| formula | space group | system | method | remark | result | experiment |
|---|---|---|---|---|---|---|
| orthorhombic GaIn<sub>2</sub>AsSb<sub>2</sub> | Pmn2<sub>1</sub>, #31 | -1.2% uniaxial strain along [100] | r2SCAN meta-GGA | - | volume per atom 30.6 A^3/atom | - |
| zinc-blende scandium nitride | - | - | MS2 | without LO-TO splitting | highest optical phonon frequency at Γ 507 cm⁻¹ | ScN (Fm-3m): highest zone-centre phonon 340.7 cm⁻¹ (film, spectroscopic ellipsometry) |
| ScPb2NbO6 | P4/mmm | - | DFT (PBEsol) | doubtful | conduction-band effective mass 0.43 mₑ | - |
| orthorhombic MoHfSi<sub>2</sub> | Pmm2, #25 | - | DFT-LDA | - | S-wave velocity of the polycrystalline material 2.922 km/s; Θ<sub>D</sub> (elastic) 390.2 K | - |
| NaLiNb2O6 | R3 | -2.4% uniaxial strain along [0001], other dimensions held | DFT (PBEsol) | - | harmonic mean of the directional hole effective masses 2.485 mₑ; E<sub>strained</sub> − E<sub>unstrained</sub> 4.605 meV per atom; uniaxial stress (tension positive) -5.194 GPa | - |
| YSc2N3 | Immm | +1% uniaxial strain along [100], other dimensions held | r2SCAN meta-GGA | - | E<sub>strained</sub> − E<sub>unstrained</sub> 1.369 meV per atom; uniaxial stress (tension positive) 3.856 GPa | - |
| NiTiO3 | R3c | +1% biaxial strain in the (0001) plane | r2SCAN meta-GGA | - | a 5.055 Å; c 13.71 Å; mass per unit volume 5.076 g/cc; average nearest-neighbor distance ⟨d<sub>NN</sub>⟩ 1.903 Å; shortest O–neighbor distance in the first coordination shell 1.868 Å; maximum first-shell bond length around oxygen 2.135 Å | NiTiO3 (R3c): a = 5.021, c = 13.84 Å (film, high-resolution X-ray diffraction); unstrained NiTiO3 (hexagonal, R-3): density 5 g/cm³ (298 K) |
| In3P2As | P3m1 | - | PBEsol+D3(BJ)-ATM | without LO-TO splitting | highest optical phonon frequency at Γ 332 cm⁻¹ | - |
| α-lead(II) oxide | - | - | PBEsol+D3(BJ) | - | volume per atom 18.4 A^3/atom | volume 19.84 Å³/atom (diffraction) |
| Re2S3Se | P3m1 | - | PBE+D3(BJ) | - | volume per atom 17.4 A^3/atom | - |
| Pd3AgAuIn | P3m1 | - | MACE-MPA-0 (machine-learned potential) | - | elastic stiffness coefficient c<sub>11</sub> 191.6 GPa; elastic stiffness coefficient c<sub>12</sub> 100.6 GPa; elastic stiffness coefficient c<sub>13</sub> 70.93 GPa; elastic stiffness coefficient c<sub>33</sub> 223.3 GPa; elastic stiffness coefficient c<sub>44</sub> 20.68 GPa | - |
| monoclinic SnGeS<sub>2</sub> | P2<sub>1</sub>/m, #11 | - | rev-vdW-DF2 | - | harmonic mean of the directional hole effective masses 0.460 mₑ | - |
| delta-tantalum nitride | Fm-3m, #225 | - | revPBE | doubtful | density of states within about 0.2 eV of the Fermi energy 0.389 states/eV per atom | - |
| Lu4IrCuZn2 | R-3m | - | r2SCAN meta-GGA | - | formation energy per atom -0.56 eV atom⁻¹ | - |
| CsKPtCl3Br3 | R3m | - | PET-MAD-S 1.6 (machine-learned potential) | - | frequency of the lowest Γ-point optical mode (negative values denote imaginary frequencies) 30.67 cm⁻¹ | - |
| Ba2TiSnO6 | P4/mmm | +2% uniaxial strain along [001] | rigid-ion Morse (force field) | - | E<sub>strained</sub> − E<sub>unstrained</sub> 2.747 meV per atom; uniaxial stress (tension positive) 3.224 GPa | - |
| monoclinic CoPdSi<sub>2</sub> | P2<sub>1</sub>/m, #11 | - | TPSS | doubtful: it includes the strain energy of another functional's geometry | formation energy per atom -0.53 eV atom⁻¹ | - |
| hexagonal AlTa<sub>3</sub>C<sub>2</sub> | P6<sub>3</sub>/mmc, #194 | - | LDA (VWN) | - | density of states within about 0.4 eV of the Fermi energy 0.203 states/eV per atom | - |
| Hf2ZrSiO8 | Pm | - | HSE06 hybrid DFT | - | theoretical minimum direct band gap 5.688 eV | - |
| hexagonal ZnIn<sub>2</sub>S<sub>4</sub> (zinc indium sulfide) | P6<sub>3</sub>mc, #186 | -1% uniaxial strain along [1-100] | optB88-vdW | - | volume per atom 23.8 A^3/atom | unstrained ZnIn2S4 (P63mc): volume 22.63 Å³/atom (diffraction) |
| Sn<sub>3</sub>Se<sub>5</sub>S | - | atomically thin sheet, -1% biaxial strain in its plane | LAK | doubtful | electron affinity 5.10 eV | - |
| rhombohedral AlGaP<sub>2</sub> | R3m, #160 | - | SevenNet-0 (machine-learned potential) | - | volume per atom 20.9 A^3/atom | - |
| Hf2ZrTiO8 | Pmm2 | at 5 GPa | optB88-vdW | - | theoretical minimum direct band gap 2.333 eV | - |
| orthorhombic Ta<sub>2</sub>Na<sub>2</sub>P<sub>3</sub>Cl<sub>3</sub> | Amm2, #38 | - | PET-OMat-S (machine-learned potential) | - | volume per atom 20.7 A^3/atom | - |
| CdHgZn2Te4 | I-4 | - | PBE+D3(BJ) | doubtful: it includes the strain energy of another functional's geometry | formation energy per atom -0.29 eV atom⁻¹ | - |
| trigonal AuSbS<sub>2</sub> | P3m1, #156 | at 2 GPa | MS2 | - | volume per atom 24.9 A^3/atom | - |
| orthorhombic InSb (indium antimonide) | Pmmn, #59 | +1% biaxial strain in the (100) plane, other dimensions held | MACE-MPA-0 (machine-learned potential) | - | E<sub>strained</sub> − E<sub>unstrained</sub> 1.518 meV per atom; average in-plane stress (tensile positive) 0.840 GPa | - |
| hexagonal SrNaP | P-62m, #189 | +1% biaxial strain in the (0001) plane, other dimensions held | HSE06@PBE | - | theoretical minimum direct band gap 1.868 eV | - |
| In2AlB3As6 | P-6 | - | DFT-LDA | doubtful | density of states within about 0.4 eV of the Fermi energy 0.124 states/eV per atom | - |
| tetragonal TiAl<sub>2</sub>MgO<sub>6</sub> | P4/mmm, #123 | - | MACE-MPA-0 (machine-learned potential) | - | modulus of rigidity (Hill average) 114.0 GPa; Young's modulus E in the Hill approximation 285.4 GPa; elastic stiffness coefficient c<sub>11</sub> 353.9 GPa; elastic stiffness coefficient c<sub>12</sub> 102.7 GPa; elastic stiffness coefficient c<sub>13</sub> 111.4 GPa; elastic stiffness coefficient c<sub>33</sub> 367.5 GPa | - |
| monoclinic Ni<sub>4</sub>CoSi<sub>10</sub> | C2/m, #12 | - | DFT (PBE) | - | shortest Si–neighbor distance in the first coordination shell 2.315 Å; maximum first-shell bond length around silicon 2.713 Å | - |
| Mg3ZnO4 | Pmmm | - | DFT (PBE) | - | maximum first-shell bond length around zinc 2.166 Å | - |